Relaxed structures from a DFT study of interstitial Ar in GeSe (Pnma)

They can include metastable forms and reference structures, such as a clean host or a free molecule. Learned potentials proposed many of the starting structures, and made any amorphous part.

A periodic cell (ArGe24Se24, charge +2), relaxed in r2SCAN+rVV10 with forces of up to 0.12 eV/Å left:
49
Lattice="0 -3.7969 -9.0978 0 -11.3908 0 -10.9665 0 -4.5489" pbc="T T T"
Se -9.26 -8.55 -11.625
Se -9.15 -12.3 -11.485
Se -9.261 -4.716 -11.529
Ge -6.731 -8.441 -11.132
Ge -6.702 -12.443 -10.94
Ge -6.857 -4.651 -10.846
Ge -1.318 -8.604 -9.642
Ge -1.574 -4.796 -9.633
Se -6.772 -10.438 -9.465
Ge -1.842 -12.527 -9.391
Se -7.027 -6.592 -9.33
Se -7.201 -2.838 -9.189
Se -3.792 -8.6 -9.09
Ge -9.133 -10.331 -8.885
Se -4.006 -4.817 -8.943
Se -4.193 -12.369 -8.762
Ge -9.471 -6.642 -8.647
Ge -9.679 -2.834 -8.646
Ge -4.163 -6.768 -7.454
Ge -4.232 -10.362 -7.293
Se -8.363 -8.393 -7.237
Se -9.201 -12.248 -7.12
Ge -4.24 -2.955 -7.099
Se -9.293 -4.736 -6.954
Se -1.777 -10.5 -6.79
Se -1.753 -6.699 -6.771
Se -1.707 -2.854 -6.641
Ge -6.807 -12.301 -6.422
Ge -6.821 -4.618 -6.341
Ge -6.024 -8.237 -6.125
Ge -1.404 -8.607 -5.152
Ge -1.514 -12.3 -4.969
Ge -1.334 -4.804 -5.038
Se -7.101 -10.309 -4.808
Se -7.206 -2.728 -4.678
Se -4.01 -12.52 -4.624
Se -6.976 -6.492 -4.567
Se -3.783 -4.908 -4.492
Se -3.855 -8.695 -4.404
Ge -9.469 -6.701 -4.197
Ge -9.67 -2.832 -4.15
Ge -9.557 -10.381 -4.036
Ge -5.034 -10.738 -3.108
Ge -4.176 -3.005 -2.85
Ge -4.144 -6.763 -2.757
Ar -0.054 -9.596 -2.353
Se -1.701 -2.905 -2.239
Se -1.748 -6.808 -2.059
Se -2.734 -10.611 -1.899

A periodic cell (ArGe24Se24, charge +1, atomic moments summing to 0.7 μB), relaxed in r2SCAN+rVV10:
49
Lattice="0 -3.7969 -9.0978 0 -11.3908 0 -10.9665 0 -4.5489" pbc="T T T"
Se -9.307 -8.561 -11.59
Se -9.285 -4.719 -11.577
Se -9.164 -12.363 -11.541
Ge -6.781 -8.411 -11.08
Ge -6.677 -12.39 -10.961
Ge -6.808 -4.682 -10.973
Ge -1.347 -8.517 -9.582
Ge -1.694 -12.345 -9.383
Se -6.762 -10.393 -9.408
Ge -1.763 -4.754 -9.423
Se -7.122 -6.592 -9.338
Se -7.094 -2.85 -9.264
Se -3.795 -8.552 -8.955
Ge -9.131 -10.416 -8.9
Se -4.071 -12.255 -8.669
Ge -9.559 -6.622 -8.684
Se -4.123 -4.917 -8.701
Ge -9.561 -2.834 -8.693
Ge -4.108 -10.3 -7.167
Se -9.067 -12.321 -7.11
Se -8.939 -8.5 -7.122
Ge -4.123 -6.835 -7.109
Ge -4.258 -2.926 -7.058
Se -9.283 -4.731 -6.979
Se -1.613 -10.464 -6.819
Se -1.579 -6.588 -6.84
Se -1.683 -2.884 -6.77
Ge -6.703 -12.379 -6.355
Ge -6.555 -8.421 -6.328
Ge -6.839 -4.691 -6.306
Ge -1.079 -8.482 -5.26
Ge -1.32 -12.401 -5.13
Ge -1.235 -4.734 -5.084
Se -7.141 -10.409 -4.781
Se -3.822 -12.42 -4.618
Se -7.085 -6.596 -4.602
Se -7.194 -2.818 -4.632
Se -3.647 -8.57 -4.535
Se -3.72 -4.831 -4.521
Ge -9.558 -6.711 -4.16
Ge -9.673 -2.844 -4.155
Ge -9.613 -10.422 -4.137
Ge -4.764 -10.485 -3.208
Ar -0.515 -10.314 -2.877
Ge -4.169 -2.909 -2.888
Ge -4.089 -6.751 -2.848
Se -1.696 -6.715 -2.057
Se -1.757 -2.796 -2.13
Se -2.946 -10.441 -1.503

A periodic cell (ArGe24Se24, charge +2), relaxed in r2SCAN+rVV10 with forces of up to 0.14 eV/Å left:
49
Lattice="0 -3.7969 -9.0978 0 -11.3908 0 -10.9665 0 -4.5489" pbc="T T T"
Ge -9.814 -14.12 -13.161
Ar -6.295 -12.406 -11.509
Se -9.458 -12.295 -11.506
Se -9.216 -8.518 -11.516
Se -9.273 -4.645 -11.535
Ge -6.723 -8.504 -10.884
Ge -6.787 -4.587 -10.879
Ge -1.364 -8.605 -9.608
Ge -1.324 -4.836 -9.644
Se -7.182 -6.544 -9.255
Se -7.491 -10.266 -9.142
Se -3.87 -8.642 -9.09
Se -3.813 -4.814 -9.126
Se -7.435 -2.931 -8.986
Se -3.909 -12.355 -8.853
Ge -9.712 -6.58 -8.699
Ge -6.353 -12.243 -8.452
Ge -10.087 -10.317 -8.507
Ge -10.09 -2.911 -8.474
Ge -4.164 -6.718 -7.466
Ge -4.066 -3.057 -7.28
Ge -4.084 -10.348 -7.18
Se -1.567 -2.956 -6.998
Se -9.692 -12.321 -6.871
Se -1.586 -10.403 -6.933
Se -9.459 -8.407 -6.95
Se -1.637 -6.699 -6.894
Se -9.51 -4.767 -6.882
Ge -6.949 -8.44 -6.552
Ge -6.967 -4.709 -6.537
Ge -7.379 -12.283 -6.205
Ge -0.802 -12.385 -5.507
Ge -1.252 -4.784 -5.268
Ge -1.266 -8.564 -5.212
Se -7.303 -10.359 -4.82
Se -7.204 -6.581 -4.779
Se -3.466 -12.436 -4.669
Se -3.703 -4.8 -4.666
Se -7.129 -2.773 -4.748
Se -3.692 -8.609 -4.586
Ge -9.672 -6.634 -4.104
Ge -9.645 -2.799 -4.03
Ge -4.123 -2.862 -3.07
Ge -4.009 -10.652 -3.032
Ge -4.047 -6.629 -2.972
Se -1.628 -6.687 -2.265
Se -1.606 -10.469 -2.229
Se -1.701 -2.938 -2.238
Ge -1.33 -8.549 -0.642

A periodic cell (ArGe24Se24), relaxed in r2SCAN+rVV10 with forces of up to 0.10 eV/Å left:
49
Lattice="0 -3.7969 -9.0978 0 -11.3908 0 -10.9665 0 -4.5489" pbc="T T T"
Ge -9.959 -14.169 -13.074
Ar -6.323 -12.387 -11.494
Se -9.485 -12.313 -11.495
Se -9.254 -8.525 -11.525
Se -9.301 -4.736 -11.467
Ge -6.804 -4.624 -10.851
Ge -6.818 -8.633 -10.806
Ge -1.412 -8.546 -9.647
Ge -1.406 -4.827 -9.626
Se -7.13 -6.603 -9.234
Se -3.35 -12.378 -9.135
Se -3.893 -8.6 -9.085
Se -3.886 -4.78 -9.091
Se -7.633 -10.304 -9.05
Se -7.354 -2.912 -9.008
Ge -9.665 -6.608 -8.826
Ge -9.854 -2.922 -8.627
Ge -10.197 -10.368 -8.451
Ge -6.138 -12.141 -8.386
Ge -3.963 -2.82 -7.462
Ge -3.958 -10.546 -7.408
Ge -4.182 -6.694 -7.401
Se -9.514 -8.398 -6.979
Se -9.5 -4.8 -6.998
Se -9.735 -12.407 -6.91
Se -1.517 -10.35 -6.879
Se -1.539 -2.993 -6.894
Se -1.673 -6.645 -6.812
Ge -6.987 -4.72 -6.572
Ge -7.021 -8.527 -6.505
Ge -7.417 -12.286 -6.245
Ge -0.829 -12.362 -5.439
Ge -1.314 -8.515 -5.148
Ge -1.355 -4.772 -5.091
Se -7.452 -10.407 -4.775
Se -7.233 -6.606 -4.789
Se -7.174 -2.809 -4.764
Se -3.549 -12.383 -4.662
Se -3.752 -8.591 -4.578
Se -3.843 -4.739 -4.643
Ge -9.684 -6.665 -4.111
Ge -9.653 -2.839 -4.046
Ge -3.989 -10.598 -2.992
Ge -4.21 -2.792 -3.032
Ge -4.041 -6.606 -2.896
Se -1.594 -6.591 -2.312
Se -1.563 -10.48 -2.245
Se -1.802 -2.889 -2.238
Ge -0.924 -8.529 -0.704

A periodic cell (ArGe24Se24, charge -2), relaxed in r2SCAN+rVV10:
49
Lattice="0 -3.7969 -9.0978 0 -11.3908 0 -10.9665 0 -4.5489" pbc="T T T"
Ge -9.843 -14.17 -13.129
Ar -6.315 -12.432 -11.493
Se -9.425 -12.293 -11.537
Se -9.317 -8.583 -11.404
Se -9.397 -4.691 -11.439
Ge -6.825 -8.408 -10.972
Ge -6.893 -4.741 -10.988
Ge -1.417 -8.642 -9.551
Se -3.49 -12.369 -9.182
Se -3.928 -8.606 -9.09
Se -7.15 -6.525 -9.142
Se -3.854 -4.809 -9.129
Se -7.664 -2.814 -9.095
Se -7.387 -10.354 -8.978
Ge -9.658 -6.55 -8.763
Ge -9.844 -10.337 -8.664
Ge -10.227 -2.83 -8.48
Ge -6.336 -12.324 -8.1
Ge -4.052 -2.808 -7.523
Ge -4.075 -10.582 -7.434
Ge -4.167 -6.696 -7.406
Se -9.879 -12.201 -6.989
Se -1.572 -10.384 -6.964
Se -9.492 -8.399 -7.008
Se -1.567 -2.962 -6.967
Se -1.638 -6.673 -6.899
Se -9.575 -4.72 -6.918
Ge -7.172 -4.068 -6.804
Ge -7.013 -8.558 -6.495
Ge -7.689 -1.339 -6.128
Ge -0.723 -12.354 -5.548
Ge -1.27 -8.56 -5.212
Ge -1.3 -4.769 -5.211
Se -7.426 -10.594 -4.859
Se -7.184 -6.526 -4.884
Se -3.437 -12.433 -4.657
Se -3.76 -4.768 -4.699
Se -3.735 -8.613 -4.615
Ge -9.556 -6.625 -4.16
Ge -9.317 -2.841 -4.002
Se -6.821 -2.837 -3.778
Ge -4.047 -10.649 -3.027
Ge -4.056 -6.622 -2.964
Ge -4.046 -2.857 -3.039
Se -1.646 -10.477 -2.269
Se -1.615 -6.622 -2.289
Se -1.652 -2.963 -2.192
Ge -1.05 -8.583 -0.678
Ge -1.33 -0.986 -0.559

A periodic cell (ArGe24Se24, charge +1, net moment 1 μB), relaxed in HSE06:
49
Lattice="0 -3.7969 -9.0978 0 -11.3908 0 -10.9665 0 -4.5489" pbc="T T T"
Se -9.291 -8.557 -11.583
Se -9.263 -4.708 -11.558
Se -9.144 -12.362 -11.537
Ge -6.777 -8.417 -11.075
Ge -6.673 -12.394 -10.955
Ge -6.796 -4.695 -10.97
Ge -1.355 -8.534 -9.589
Ge -1.721 -12.353 -9.388
Se -6.734 -10.396 -9.404
Ge -1.777 -4.759 -9.427
Se -7.125 -6.598 -9.335
Se -7.099 -2.861 -9.268
Ge -9.113 -10.413 -8.908
Se -3.783 -8.537 -8.934
Se -4.08 -12.257 -8.657
Ge -9.551 -6.617 -8.676
Se -4.131 -4.913 -8.702
Ge -9.552 -2.823 -8.679
Ge -4.115 -10.3 -7.155
Se -9.051 -12.3 -7.115
Se -8.927 -8.507 -7.134
Ge -4.127 -6.825 -7.108
Ge -4.256 -2.927 -7.064
Se -9.277 -4.722 -6.976
Se -1.628 -10.463 -6.828
Se -1.594 -6.593 -6.85
Se -1.702 -2.888 -6.776
Ge -6.699 -12.373 -6.357
Ge -6.568 -8.419 -6.311
Ge -6.836 -4.695 -6.302
Ge -1.105 -8.489 -5.275
Ge -1.338 -12.401 -5.148
Ge -1.25 -4.738 -5.096
Se -7.14 -10.413 -4.776
Se -3.834 -12.434 -4.633
Se -3.661 -8.549 -4.551
Se -7.084 -6.59 -4.598
Se -7.186 -2.816 -4.635
Se -3.726 -4.831 -4.538
Ge -9.602 -10.418 -4.124
Ge -9.545 -6.703 -4.149
Ge -9.651 -2.838 -4.134
Ge -4.734 -10.488 -3.236
Ar -0.51 -10.308 -2.863
Ge -4.1 -6.74 -2.856
Ge -4.168 -2.917 -2.904
Se -1.711 -6.735 -2.059
Se -1.772 -2.803 -2.121
Se -2.954 -10.45 -1.492

A periodic cell (ArGe24Se24, charge +2), relaxed in HSE06:
49
Lattice="0 -3.7969 -9.0978 0 -11.3908 0 -10.9665 0 -4.5489" pbc="T T T"
Ge -9.704 -10.477 -13.116
Ge -9.878 -14.152 -13.048
Ge -9.786 -6.618 -13.048
Ar -6.329 -12.376 -11.479
Se -9.501 -12.308 -11.454
Se -9.23 -8.548 -11.482
Se -9.289 -4.68 -11.446
Ge -6.725 -8.521 -10.901
Ge -6.758 -4.697 -10.914
Se -7.173 -6.603 -9.259
Se -3.813 -8.623 -9.122
Se -3.855 -4.775 -9.136
Se -7.318 -10.189 -8.957
Se -7.307 -3.012 -8.976
Se -4.055 -12.345 -8.778
Ge -9.749 -6.545 -8.82
Ge -9.882 -10.422 -8.681
Ge -9.879 -2.913 -8.643
Ge -6.374 -12.3 -8.394
Ge -4.141 -6.705 -7.499
Ge -4.102 -3.069 -7.252
Ge -4.107 -10.268 -7.186
Se -9.468 -8.44 -7.066
Se -9.646 -12.344 -6.971
Se -9.502 -4.776 -6.994
Se -1.609 -2.898 -6.956
Se -1.646 -10.444 -6.909
Se -1.641 -6.659 -6.881
Ge -6.994 -4.74 -6.505
Ge -6.91 -8.417 -6.401
Ge -7.399 -12.297 -6.161
Ge -1.164 -12.374 -5.312
Ge -1.287 -8.553 -5.221
Ge -1.296 -4.766 -5.222
Se -7.342 -10.384 -4.779
Se -3.681 -12.426 -4.702
Se -7.262 -6.565 -4.708
Se -7.271 -2.816 -4.737
Se -3.709 -8.575 -4.587
Se -3.754 -4.802 -4.639
Ge -3.982 -10.579 -2.995
Ge -4.157 -2.883 -3.033
Ge -3.983 -6.633 -2.917
Se -1.52 -6.577 -2.36
Se -1.567 -10.51 -2.333
Se -1.75 -2.89 -2.275
Ge -0.608 -8.5 -0.981
Ge -1.338 -4.752 -0.58
Ge -1.392 -0.99 -0.593

A periodic cell (ArGe24Se24), relaxed in HSE06:
49
Lattice="0 -3.7969 -9.0978 0 -11.3908 0 -10.9665 0 -4.5489" pbc="T T T"
Ge -9.966 -14.191 -13.072
Ar -6.325 -12.392 -11.474
Se -9.504 -12.315 -11.521
Se -9.267 -8.524 -11.503
Se -9.313 -4.728 -11.446
Ge -6.83 -8.617 -10.767
Ge -6.825 -4.63 -10.809
Ge -1.397 -8.553 -9.673
Ge -1.384 -4.839 -9.644
Se -7.15 -6.596 -9.198
Se -3.348 -12.376 -9.147
Se -3.866 -8.618 -9.096
Se -3.858 -4.793 -9.104
Se -7.605 -10.287 -9.002
Se -7.36 -2.92 -8.971
Ge -9.68 -6.595 -8.805
Ge -9.841 -2.925 -8.616
Ge -10.149 -10.361 -8.463
Ge -6.14 -12.152 -8.372
Ge -3.96 -2.821 -7.486
Ge -3.929 -10.55 -7.43
Ge -4.166 -6.706 -7.416
Se -9.523 -8.393 -6.98
Se -9.511 -4.794 -6.981
Se -9.752 -12.4 -6.912
Se -1.503 -10.349 -6.888
Se -1.537 -2.991 -6.902
Se -1.665 -6.649 -6.83
Ge -7.005 -4.722 -6.558
Ge -7.036 -8.502 -6.494
Ge -7.452 -12.279 -6.247
Ge -0.85 -12.369 -5.453
Ge -1.319 -8.512 -5.158
Ge -1.353 -4.785 -5.105
Se -7.496 -10.398 -4.788
Se -7.269 -6.594 -4.787
Se -7.207 -2.798 -4.768
Se -3.535 -12.385 -4.663
Se -3.822 -4.75 -4.661
Se -3.73 -8.596 -4.566
Ge -9.716 -6.642 -4.108
Ge -9.664 -2.831 -4.022
Ge -4.19 -2.803 -3.056
Ge -3.974 -10.609 -2.993
Ge -4.014 -6.604 -2.91
Se -1.57 -6.597 -2.341
Se -1.779 -2.897 -2.262
Se -1.55 -10.477 -2.248
Ge -0.948 -8.524 -0.714

A periodic cell (ArGe24Se24, charge -2), relaxed in HSE06:
49
Lattice="0 -3.7969 -9.0978 0 -11.3908 0 -10.9665 0 -4.5489" pbc="T T T"
Ge -9.868 -14.202 -13.124
Se -9.449 -12.305 -11.555
Ar -6.311 -12.439 -11.47
Se -9.336 -8.574 -11.396
Se -9.419 -4.699 -11.426
Ge -6.842 -8.398 -10.958
Ge -6.92 -4.771 -10.982
Ge -1.405 -8.643 -9.565
Se -3.481 -12.366 -9.177
Se -3.902 -8.618 -9.1
Se -7.164 -6.525 -9.128
Se -3.815 -4.812 -9.141
Se -7.638 -2.835 -9.049
Se -7.38 -10.34 -8.949
Ge -9.823 -10.311 -8.682
Ge -9.659 -6.544 -8.743
Ge -10.173 -2.846 -8.492
Ge -6.337 -12.313 -8.088
Ge -4.029 -2.813 -7.537
Ge -4.048 -10.576 -7.446
Ge -4.155 -6.706 -7.43
Se -9.894 -12.195 -7.026
Se -1.554 -10.372 -6.975
Se -9.505 -8.393 -7.005
Se -1.56 -2.967 -6.967
Se -1.636 -6.668 -6.91
Se -9.578 -4.709 -6.899
Ge -7.179 -4.047 -6.77
Ge -7.034 -8.53 -6.47
Ge -7.727 -1.315 -6.133
Ge -0.735 -12.348 -5.57
Ge -1.28 -8.551 -5.22
Ge -1.307 -4.786 -5.213
Se -7.481 -10.593 -4.865
Se -7.217 -6.533 -4.875
Se -3.748 -4.779 -4.712
Se -3.432 -12.438 -4.648
Se -3.714 -8.62 -4.606
Ge -9.581 -6.611 -4.153
Ge -9.336 -2.839 -4
Se -6.854 -2.841 -3.77
Ge -4.025 -10.659 -3.023
Ge -4.028 -6.621 -2.976
Ge -4.031 -2.87 -3.048
Se -1.628 -10.468 -2.27
Se -1.592 -6.625 -2.304
Se -1.641 -2.974 -2.208
Ge -1.063 -8.569 -0.681
Ge -1.315 -0.993 -0.578

A periodic cell (ArGe24Se24, charge +1, net moment 1 μB), relaxed in DD-RSH-CAM:
49
Lattice="0 -3.7969 -9.0978 0 -11.3908 0 -10.9665 0 -4.5489" pbc="T T T"
Se -9.291 -8.556 -11.581
Se -9.265 -4.709 -11.557
Se -9.144 -12.365 -11.536
Ge -6.766 -8.416 -11.075
Ge -6.665 -12.392 -10.954
Ge -6.791 -4.695 -10.966
Ge -1.344 -8.533 -9.59
Ge -1.714 -12.352 -9.382
Se -6.731 -10.395 -9.4
Ge -1.77 -4.757 -9.425
Se -7.125 -6.601 -9.329
Se -7.1 -2.86 -9.264
Ge -9.117 -10.415 -8.913
Se -3.779 -8.537 -8.94
Se -4.082 -12.257 -8.659
Ge -9.562 -6.616 -8.678
Se -4.132 -4.911 -8.704
Ge -9.562 -2.822 -8.683
Ge -4.122 -10.3 -7.157
Se -9.052 -12.302 -7.113
Se -8.923 -8.506 -7.136
Ge -4.132 -6.825 -7.109
Ge -4.268 -2.926 -7.061
Se -9.285 -4.721 -6.972
Se -1.59 -6.59 -6.854
Se -1.628 -10.464 -6.831
Se -1.702 -2.889 -6.779
Ge -6.692 -12.372 -6.356
Ge -6.557 -8.417 -6.31
Ge -6.834 -4.694 -6.301
Ge -1.094 -8.487 -5.277
Ge -1.331 -12.403 -5.147
Ge -1.236 -4.736 -5.095
Se -7.143 -10.41 -4.771
Se -3.837 -12.431 -4.64
Se -3.664 -8.556 -4.557
Se -7.083 -6.591 -4.59
Se -7.189 -2.815 -4.629
Se -3.722 -4.83 -4.544
Ge -9.554 -6.704 -4.15
Ge -9.616 -10.42 -4.127
Ge -9.664 -2.838 -4.138
Ge -4.75 -10.491 -3.228
Ar -0.505 -10.307 -2.86
Ge -4.104 -6.743 -2.861
Ge -4.174 -2.915 -2.906
Se -1.708 -6.736 -2.06
Se -1.768 -2.801 -2.125
Se -2.957 -10.449 -1.49

A periodic cell (ArGe24Se24, charge +2), relaxed in DD-RSH-CAM:
49
Lattice="0 -3.7969 -9.0978 0 -11.3908 0 -10.9665 0 -4.5489" pbc="T T T"
Ge -9.689 -10.468 -13.115
Ge -9.787 -6.614 -13.056
Ge -9.892 -14.156 -13.037
Ar -6.335 -12.384 -11.474
Se -9.224 -8.538 -11.478
Se -9.512 -12.303 -11.441
Se -9.286 -4.687 -11.437
Ge -6.7 -8.527 -10.885
Ge -6.742 -4.665 -10.894
Se -7.16 -6.593 -9.252
Se -3.847 -4.783 -9.156
Se -3.814 -8.627 -9.14
Se -7.349 -10.192 -8.958
Se -7.356 -3 -8.968
Se -4.057 -12.346 -8.797
Ge -9.743 -6.536 -8.831
Ge -9.942 -10.421 -8.657
Ge -9.96 -2.914 -8.593
Ge -6.384 -12.295 -8.398
Ge -4.157 -6.71 -7.516
Ge -4.105 -3.075 -7.269
Ge -4.115 -10.273 -7.196
Se -9.456 -8.432 -7.068
Se -9.505 -4.788 -6.977
Se -1.603 -2.912 -6.962
Se -9.659 -12.335 -6.94
Se -1.642 -10.446 -6.929
Se -1.644 -6.665 -6.887
Ge -6.98 -4.719 -6.509
Ge -6.878 -8.421 -6.4
Ge -7.395 -12.298 -6.148
Ge -1.133 -12.379 -5.335
Ge -1.287 -8.562 -5.232
Ge -1.305 -4.775 -5.217
Se -7.349 -10.375 -4.771
Se -3.672 -12.433 -4.715
Se -7.242 -6.56 -4.708
Se -7.255 -2.814 -4.715
Se -3.713 -8.584 -4.589
Se -3.772 -4.807 -4.648
Ge -3.978 -10.59 -3.001
Ge -4.161 -2.882 -3.044
Ge -3.99 -6.638 -2.913
Se -1.511 -6.582 -2.375
Se -1.552 -10.504 -2.338
Se -1.739 -2.894 -2.277
Ge -0.564 -8.482 -0.983
Ge -1.321 -4.768 -0.585
Ge -1.367 -0.985 -0.597

A periodic cell (ArGe24Se24), relaxed in DD-RSH-CAM:
49
Lattice="0 -3.7969 -9.0978 0 -11.3908 0 -10.9665 0 -4.5489" pbc="T T T"
Ge -9.983 -14.19 -13.065
Ar -6.333 -12.391 -11.476
Se -9.501 -12.312 -11.514
Se -9.268 -8.526 -11.498
Se -9.314 -4.73 -11.442
Ge -6.817 -8.619 -10.768
Ge -6.81 -4.631 -10.812
Ge -1.391 -8.555 -9.671
Ge -1.375 -4.841 -9.642
Se -7.143 -6.597 -9.196
Se -3.336 -12.376 -9.149
Se -3.869 -8.62 -9.096
Se -3.86 -4.793 -9.108
Se -7.609 -10.284 -8.998
Se -7.361 -2.919 -8.974
Ge -9.685 -6.593 -8.812
Ge -9.852 -2.926 -8.617
Ge -10.168 -10.362 -8.46
Ge -6.129 -12.149 -8.379
Ge -3.965 -2.82 -7.489
Ge -3.935 -10.552 -7.426
Ge -4.179 -6.706 -7.415
Se -9.524 -8.389 -6.979
Se -9.51 -4.795 -6.979
Se -9.754 -12.404 -6.906
Se -1.5 -10.346 -6.889
Se -1.535 -2.994 -6.904
Se -1.664 -6.649 -6.834
Ge -6.993 -4.717 -6.563
Ge -7.027 -8.505 -6.495
Ge -7.446 -12.277 -6.245
Ge -0.836 -12.368 -5.452
Ge -1.311 -8.511 -5.156
Ge -1.345 -4.787 -5.101
Se -7.504 -10.396 -4.78
Se -7.266 -6.592 -4.786
Se -7.205 -2.798 -4.763
Se -3.534 -12.386 -4.667
Se -3.825 -4.751 -4.664
Se -3.732 -8.597 -4.57
Ge -9.721 -6.64 -4.11
Ge -9.673 -2.834 -4.021
Ge -4.204 -2.804 -3.058
Ge -3.983 -10.61 -2.995
Ge -4.025 -6.602 -2.908
Se -1.551 -10.476 -2.251
Se -1.571 -6.594 -2.346
Se -1.782 -2.899 -2.265
Ge -0.927 -8.521 -0.717

A periodic cell (ArGe24Se24, charge -2), relaxed in DD-RSH-CAM:
49
Lattice="0 -3.7969 -9.0978 0 -11.3908 0 -10.9665 0 -4.5489" pbc="T T T"
Ge -9.88 -14.198 -13.121
Se -9.444 -12.298 -11.551
Ar -6.316 -12.436 -11.473
Se -9.334 -8.576 -11.393
Se -9.421 -4.697 -11.421
Ge -6.83 -8.402 -10.955
Ge -6.91 -4.76 -10.98
Ge -1.4 -8.647 -9.558
Se -3.474 -12.367 -9.183
Se -3.907 -8.62 -9.101
Se -7.161 -6.526 -9.128
Se -3.815 -4.814 -9.145
Se -7.646 -2.83 -9.058
Se -7.385 -10.333 -8.948
Ge -9.84 -10.308 -8.677
Ge -9.667 -6.544 -8.75
Ge -10.196 -2.849 -8.482
Ge -6.33 -12.312 -8.093
Ge -4.037 -2.814 -7.542
Ge -4.059 -10.579 -7.444
Ge -4.166 -6.707 -7.427
Se -9.891 -12.193 -7.017
Se -1.555 -10.373 -6.977
Se -9.506 -8.39 -6.999
Se -1.559 -2.967 -6.966
Se -1.632 -6.67 -6.914
Se -9.575 -4.717 -6.899
Ge -7.168 -4.058 -6.78
Ge -7.023 -8.532 -6.477
Ge -7.721 -1.325 -6.12
Ge -0.726 -12.346 -5.565
Ge -1.269 -8.55 -5.219
Ge -1.296 -4.787 -5.212
Se -7.483 -10.59 -4.859
Se -7.208 -6.525 -4.877
Se -3.429 -12.439 -4.652
Se -3.748 -4.78 -4.721
Se -3.715 -8.62 -4.609
Ge -9.58 -6.609 -4.157
Ge -9.351 -2.839 -3.997
Se -6.856 -2.833 -3.769
Ge -4.04 -2.875 -3.055
Ge -4.031 -10.659 -3.023
Ge -4.039 -6.617 -2.975
Se -1.626 -10.469 -2.272
Se -1.594 -6.623 -2.306
Se -1.642 -2.977 -2.21
Ge -1.046 -8.569 -0.683
Ge -1.301 -0.995 -0.574
